Simulation summary

[PET-OMAD-S (machine-learned potential)] ZrNbGa [I4/mmm], +1% uniaxial strain along [110]: volume = 18.6 Å³ per atom
[PBEsol] LiAg8 [No. 164], [0001] axis strained uniaxially by -1.5%: volume = 16.4 Å³ per atom
[r2SCAN] BiSnAu2 [No. 8]: volume = 24.4 Å³ per atom
[r2SCAN] In2Au [No. 62], -0.8% (100) biaxial strain: volume = 22.4 Å³ per atom [observed: unstrained In2Au (Fm-3m): volume = 22.91 Å³/atom (diffraction)]
[PET-OMat-S (machine-learned potential)] Ag6NiMn [No. 139], under 12 GPa: volume = 15.1 Å³ per atom
[PBEsol] InAl5As3P3 [P3m1], -2.25% uniaxial strain along [11-20]: volume = 22.2 Å³ per atom
[r2SCAN] BaKP [No. 216], +2.4% (110) biaxial strain: volume = 38.1 Å³ per atom
[PET-MAD-S 1.6 (machine-learned potential)] SnIr6Hf [No. 38]: volume = 15.4 Å³ per atom
[PBEsol] InScPt2Ga2 [P-3m1]: volume = 17.0 Å³ per atom
[r2SCAN] Ni2MgTe3 [No. 182]: volume = 20.9 Å³ per atom
[r2SCAN] GaPd6Ca2 [No. 12], [100] axis strained uniaxially by -1%: volume = 18.0 Å³ per atom
[PBEsol+D3(BJ)] NbRb3Se2Te2 [No. 42]: volume = 35.4 Å³ per atom
[vdW-DF-cx] In2SnSe2Te2 [No. 119]: volume = 29.5 Å³ per atom
[MS1] FeNbAs [No. 189] (remark: not the ground state; doubtful: it relaxed to a cell whose proportions differ from the given one's by over 8%): volume = 14.3 Å³ per atom
[r2SCAN] GaCaSbS [No. 160]: volume = 30.6 Å³ per atom
[N12] MgZr2N [No. 63]: volume = 17.0 Å³ per atom